DFT results

formula	space group	system	method	remark	result	experiment
orthorhombic Ag2SnGeS4	Pmn21, orthorhombic	-	r2SCAN	-	band gap's slope at 300 K (by vibrations at a fixed lattice) -0.88 meV/K; band gap's zero point shift (by vibrations at a fixed lattice) -133 meV; band gap's shift at 300 K (by vibrations at a fixed lattice) -330 meV	-
CaZnCoF6	P-31c	-	HSE06	-	electronic permittivity 2.17; refractive index 1.47; birefringence 0.036; reflectance below the gap 0.036; electronic polarisability 7.83 Å³ per formula unit	-
trigonal rubidium hexafluorogermanate	-	-	r2SCAN	-	rms displacement along one axis at 298 K (Rb) 0.134 Å; rms displacement along one axis at 298 K (Ge) 0.107 Å; rms displacement along one axis at 298 K (F) 0.141 Å	-
triclinic copper pyrovanadate (Cu2V2O7)	P-1, triclinic	-	r2SCAN	without LO-TO splitting	highest zone-center phonon 954 cm-1	-
Heusler MgPd2Sb	-	-	PBEsol+SOC	-	superconducting temperature at other mu star (0.10) 2.6 K; superconducting temperature at other mu star (0.16) 1.3 K	-
monoclinic Au2P3	C2/m, monoclinic	-	HSE06+SOC	-	undoped Seebeck coefficient (third, 300 K) 25 μV/K; undoped Seebeck coefficient (third, 600 K) -7 μV/K; undoped Seebeck coefficient (third, 900 K) -41 μV/K	-
tetragonal Th2Pd	I4/mcm, tetragonal	-	r2SCAN	-	superconducting gap 0.28 meV; gap spread 40 %; London penetration depth 66 nm; coherence length 180 nm; Sommerfeld coefficient with phonon enhancement 11 mJ/(K² mol of formula units); states of both spins at Fermi level 0.92 per eV per atom	-
monoclinic bismuth tungstate (Bi2WO6)	C2/m, monoclinic	-	r2SCAN	-	formation energy -1.82 eV/atom	Bi2WO6 (Pca21): formation enthalpy -1.659 eV/atom (oxide-melt solution calorimetry)
cubic EuIrP	P213, cubic	-	r2SCAN	-	volume 20.4 Å³/atom	-
cubic perovskite barium bismuthate	-	-	r2SCAN	-	states at Fermi level with spin-orbit coupling 0.16 per eV per atom	-
ilmenite CdTiO3	R-3	-	r2SCAN	-	vibrational free energy (50 K) 63 meV/atom; vibrational free energy (100 K) 62 meV/atom; vibrational free energy (200 K) 52 meV/atom; vibrational free energy (298 K) 35 meV/atom; vibrational free energy (600 K) -54 meV/atom; vibrational free energy (1000 K) -228 meV/atom	-
monoclinic SrTiRuO6	P2, monoclinic	-	HSE06	-	electronic permittivity 7.82; refractive index 2.80; birefringence 1.482; reflectance below the gap 0.224; electronic polarisability 20.3 Å³ per formula unit	-
orthorhombic AgInTeSe	I212121, orthorhombic	-	r2SCAN+rVV10	-	isochoric specific heat at 298 K 0.225 J/(g K)	-
zinc blende magnesium telluride	-	-	r2SCAN	signs depend on the cell's orientation	second-harmonic coefficient (d14) 10.4 pm/V	-
Ba2OsH6	Fm-3m	holes	r2SCAN+SOC	-	Seebeck coefficient at 300 K (doping 1e+18 per cm³) 663 μV/K; Seebeck coefficient at 300 K (doping 1e+19 per cm³) 465 μV/K; Seebeck coefficient at 300 K (doping 1e+20 per cm³) 270 μV/K; Seebeck coefficient at 300 K (doping 1e+21 per cm³) 100 μV/K	-
Heusler Cu2ZrIn	-	-	r2SCAN	-	mean on site force constant (Cu) 70 N/m; mean on site force constant (Zr) 152 N/m; mean on site force constant (In) 126 N/m	-
cubic Ba2AgBi	Fm-3m, cubic	-	HSE06+SOC	-	undoped carriers of each sign (300 K) 2.7e+17 per cm³; undoped carriers of each sign (600 K) 6.9e+18 per cm³; undoped carriers of each sign (900 K) 2.8e+19 per cm³	-
trigonal CaAg2S2	P-3m1, trigonal	-	r2SCAN	-	rms displacement along one axis at 0 K (Ag) 0.052 Å; rms displacement along one axis at 0 K (Ca) 0.053 Å; rms displacement along one axis at 0 K (S) 0.053 Å	-
monoclinic Sn5SeS4	C2/m, monoclinic	hole carriers	r2SCAN+SOC	The undoped crystal's own electrons and holes change the coefficient by 10 μV/K or more up to 10¹⁹ per cm³ at 300 K, up to 10²⁰ at 600 K and up to 10²⁰ at 900 K, and the second set's often at heavier doping and lower temperature too. Those values, of which some even have their sign reversed, hang on the gap, and on giving electrons and holes the same relaxation time. r2SCAN usually makes a gap too narrow. HSE06 gives these bands a gap of 0.13 eV	highest power factor over relaxation time (300 K) 19 ×10¹⁰ W/(m K² s); highest power factor over relaxation time (600 K) 49 ×10¹⁰ W/(m K² s); highest power factor over relaxation time (900 K) 87 ×10¹⁰ W/(m K² s)	-
CaLaAsS	R3m	-	r2SCAN	-	refractive indices for light polarised (across c) 2.907; refractive indices for light polarised (along c) 2.694	-
SrCaP2	P-62m	-	r2SCAN+SOC	The undoped crystal's own electrons and holes change the coefficient by 10 μV/K or more up to 10¹⁹ per cm³ at 900 K, and the second set's often at heavier doping and lower temperature too. Those values hang on the gap, and on giving electrons and holes the same relaxation time. r2SCAN usually makes a gap too narrow. HSE06 gives these bands a gap of 1.11 eV	undoped Seebeck coefficient (a, 600 K) 528 μV/K; undoped Seebeck coefficient (a, 900 K) 399 μV/K; undoped Seebeck coefficient (c, 600 K) -427 μV/K; undoped Seebeck coefficient (c, 900 K) -331 μV/K	-
tetragonal Zn2GeSiP4	I-4, tetragonal	-	r2SCAN	signs depend on the cell's orientation	piezoelectric stress coefficient (e14) -0.03 C/m²; piezoelectric stress coefficient (e15) 0.02 C/m²; piezoelectric stress coefficient (e31) -0.01 C/m²; piezoelectric stress coefficient (e36) -0.08 C/m²	-
MnPtF6	R-3	-	r2SCAN+U and HSE06	-	electronic permittivity 2.94; ionic permittivity 2.39; refractive index 1.71; birefringence 0.052; reflectance below the gap 0.069; electronic polarisability 9.92 Å³ per formula unit	-
cubic Cs4Pa3US12	Im-3m, cubic	at 300 K	r2SCAN+rVV10	-	cubic forces at classical thermal displacements percent of harmonic 19; four phonon percent of heat carrying phonons scattering 17	-